Simulation summary

At the r2SCAN+rVV10 level, AlSiSe3 (P-31m) shows a density of states effective mass for electrons of 0.19 m_0, a N<sub>c</sub> at 300 K of 2.1e+18 per cm³, a splitting between the lowest and second-lowest conduction bands of 0.49 eV, an effective mass of holes of 1.2 m_0, a hole density-of-states effective mass of 5.1 m_0 and an effective DOS N<sub>v</sub> (T = 300 K) of 2.9e+20 per cm³.
At the DFT-r2SCAN level, Ba<sub>2</sub>Ag<sub>4</sub>Sn<sub>3</sub>Sb (P-4m2) shows a resistivity × MFP, worst axis of 41.4 ×10⁻¹⁶ Ω m².
At the r2SCAN+rVV10 level, Rb<sub>3</sub>Sc<sub>2</sub>TiSe<sub>6</sub> (C2/m) shows an E<sub>form</sub> of -1.71 eV per atom.
At the DFT-r2SCAN level, Li<sub>2</sub>ZnGe (F-43m) shows an average partial charge on lithium by Bader partitioning of 0.86 e, an average partial charge on zinc by Bader partitioning of -0.23 e and an average partial charge on germanium by Bader partitioning of -1.49 e.
At the DFT-r2SCAN level, Mg<sub>2</sub>RhGa<sub>3</sub> (C2/c) shows a Rh–Ga nearest-neighbor distance of 2.45 angstrom and a Mg–Ga nearest-neighbor distance of 2.70 angstrom.
At the DFT-r2SCAN level, Cu<sub>5</sub>GaP (P4/mmm) shows a Cu 3d partial density of states at the Fermi level per eV per Cu atom of 0.13, a Ga 4s partial density of states at the Fermi level per eV per Ga atom of 0.091, a Ga 4p partial density of states at the Fermi level per eV per Ga atom of 0.47 and a P 3p partial density of states at the Fermi level per eV per P atom of 0.45.
At the r2SCAN+rVV10 level, In<sub>4</sub>GeS<sub>3</sub> (Pmmn) shows a mean Bader atomic volume of indium of 22.4 Å3, a mean Bader atomic volume of germanium of 28.8 Å3 and a mean Bader atomic volume of sulfur of 28.3 Å3.
According to DFT-r2SCAN, Nb<sub>3</sub>Mo<sub>3</sub>SnSi (R3) (remark: metallic, and in good metals electrons carry most of the heat) has a B/G of 1.91, a speed of sound (longitudinal) of 6.35 km s⁻¹, a v<sub>t</sub> of 3.52 km s⁻¹, an average sound velocity of 3.93 km s⁻¹, a Debye temperature (Θ<sub>D</sub>) of 459 K and a glass limit of κ<sub>lat</sub> of 1.1 W m-1 K-1.
At the DFT-HSE06 level, Cs<sub>2</sub>AgYbCl<sub>6</sub> (Fm-3m) shows a calculated band gap of 2.59 eV.
At the DFT-r2SCAN level, BaAg<sub>2</sub>GeF<sub>8</sub> (P2/m) shows a B/G of 3.53, a speed of sound (longitudinal) of 3.30 km s⁻¹, a v<sub>t</sub> of 1.50 km s⁻¹, an average sound velocity of 1.69 km s⁻¹, a Debye temperature (Θ<sub>D</sub>) of 202 K and a glass limit of κ<sub>lat</sub> of 0.57 W m-1 K-1.
According to DFT-r2SCAN, CsPO2S (P21/c) has a mean atomic volume of 24.2 Å³ per atom. In the lab, it shows a volume of 23.69 Å³/atom (diffraction).
At the DFT-r2SCAN level, Y<sub>2</sub>Ir<sub>3</sub>AuGe<sub>4</sub> (P-4m2) shows an Y 4d partial density of states at the Fermi level per eV per Y atom of 0.56, an Ir 5d partial density of states at the Fermi level per eV per Ir atom of 0.53, an Au 5d partial density of states at the Fermi level per eV per Au atom of 0.21, a Ge 4s partial density of states at the Fermi level per eV per Ge atom of 0.023 and a Ge 4p partial density of states at the Fermi level per eV per Ge atom of 0.29.
At the r2SCAN+U level, NiWO4 (C2/m) shows a mean Bader atomic volume of nickel of 8.7 Å3, a mean Bader atomic volume of tungsten of 9.4 Å3 and a mean Bader atomic volume of oxygen of 13.6 Å3.
At the DFT-r2SCAN level, Pd<sub>6</sub>GeSi<sub>2</sub> (P-62m) shows a mean Bader atomic volume of palladium of 15.9 Å3, a mean Bader atomic volume of germanium of 12.0 Å3 and a mean Bader atomic volume of silicon of 11.3 Å3.
According to r2SCAN+rVV10 shifted to the HSE06 gap, Cs2LiIrBr6 (P-3m1) has a direct absorption edge (α = 1 μm⁻¹) of 3.30 eV, a calculated absorption onset energy minus bandgap of 0.26 eV, a direct absorption edge (α = 10 μm⁻¹) of 4.48 eV, an α<sub>direct</sub> at λ = 589 nm of 0.00 per μm and a η<sub>max</sub> of an ideal 0.5 μm thick solar cell (direct transitions only) of 2.2 %.
According to DFT-r2SCAN, La<sub>2</sub>PdGa<sub>3</sub>Al<sub>4</sub> (P-4m2) has a real part of the dielectric function at 633 nm of -2.3 and an imaginary permittivity ε″ at 633 nm of 28.
According to r2SCAN+rVV10, CaIr4Bi12 (Im-3) has an elastic constant C<sub>11</sub> of 170 GPa, an elastic constant C<sub>12</sub> of 46.1 GPa and an elastic constant C<sub>44</sub> of 29.6 GPa.
According to r2SCAN shifted to the HSE06 gap, Na2BiIO6 (P21/c) has an index of refraction at 21° to the a-axis for a wavelength of 589 nm of 2.16, a n at 589 nm along the indicatrix axis 56° from the crystallographic c axis of 2.17 and a refractive index n along [010] at λ = 589 nm of 2.18.
At the DFT-r2SCAN level, Pt2TiIn (Pmmn) shows a density of electronic states at ε<sub>F</sub> of 0.66 per eV per atom.
At the DFT-r2SCAN level, CaCo2GeN (Cmcm) (remark: metallic, and in good metals electrons carry most of the heat) shows a B/G of 1.67, a speed of sound (longitudinal) of 6.10 km s⁻¹, a v<sub>t</sub> of 3.52 km s⁻¹, an average sound velocity of 3.91 km s⁻¹, a Debye temperature (Θ<sub>D</sub>) of 488 K and a glass limit of κ<sub>lat</sub> of 1.3 W m-1 K-1.
According to DFT-r2SCAN, Zr<sub>6</sub>MoTe<sub>2</sub> (P-62m) has a magnetic moment per atom of 0.13 μ_B/atom.
According to DFT-r2SCAN, Y<sub>3</sub>Ru<sub>2</sub>In (P4/mmm) has an Y–Ru nearest-neighbor distance of 2.91 angstrom and an Y–In nearest-neighbor distance of 3.28 angstrom.
At the DFT-r2SCAN level, Y<sub>3</sub>RhGa<sub>3</sub>Sn<sub>2</sub> (P-62m) (remark: metallic, and in good metals electrons carry most of the heat) shows a B/G of 1.55, a speed of sound (longitudinal) of 4.49 km s⁻¹, a v<sub>t</sub> of 2.64 km s⁻¹, an average sound velocity of 2.93 km s⁻¹, a Debye temperature (Θ<sub>D</sub>) of 312 K and a glass limit of κ<sub>lat</sub> of 0.70 W m-1 K-1.
According to r2SCAN+rVV10, C<sub>30</sub>H<sub>24</sub>F<sub>6</sub>N<sub>8</sub>O<sub>8</sub>S<sub>2</sub>Zn (P-1) has a mean atomic volume of 10.2 Å³ per atom.
According to r2SCAN+U shifted to the HSE06 gap, LiGe<sub>2</sub>MoO<sub>6</sub> (C2/c) has an index of refraction at 12° to the a-axis for a wavelength of 589 nm of 1.95, a n at 589 nm along the indicatrix axis 26° from the crystallographic c axis of 1.98 and a refractive index n along [010] at λ = 589 nm of 1.99.
According to r2SCAN+rVV10, C<sub>6</sub>H<sub>8</sub>O<sub>6</sub> (P2<sub>1</sub>) has an E<sub>hull</sub> of 219 meV/atom, an E<sub>coh</sub> of 4.73 eV per atom and a mass density of 1.87 g/cm^3.
At the r2SCAN+rVV10 level, LaScSb (I4/mmm) shows a mass density of 5.91 g/cm^3.
According to r2SCAN+rVV10, C<sub>11</sub>H<sub>16</sub>N<sub>3</sub>O<sub>8</sub>P (P-1) has an EFG V<sub>zz</sub> (P) of 0.56 ×10²¹ V/m² and a P quadrupolar asymmetry parameter η<sub>Q</sub> of 0.81.
At the DFT-r2SCAN level, Lu<sub>15</sub>ScO<sub>24</sub> (C2) shows a rate of change of the band gap with pressure of 14.6 meV/GPa, a calculated V(dE_g/dV) of -2.40 eV, a calculated logarithmic volume derivative of the minimum direct bandgap of -2.40 eV and a bulk modulus under hydrostatic loading of 165 GPa.
According to DFT-r2SCAN, Co<sub>2</sub>NiSb<sub>6</sub> (P-31m) has a 400–700 nm absorption cross section per volume of a sphere in water in the small-particle limit of 9.2 μm²/μm³ and a 700–1350 nm absorption cross section per volume of a sphere in water in the small-particle limit of 3.1 μm²/μm³.
According to DFT-HSE06, plumbic oxide (P2<sub>1</sub>/m) has a calculated band gap of 2.30 eV. Experimentally, PbO2 (β, P42/mnm) has an optical gap of 1.7 eV.
At the DFT-r2SCAN level, YSb<sub>3</sub>O<sub>9</sub> (Cmcm) shows a m*<sub>h</sub>,b of 1.3 m_0 and a hole eff. mass (a direction) of 1.5 m_0.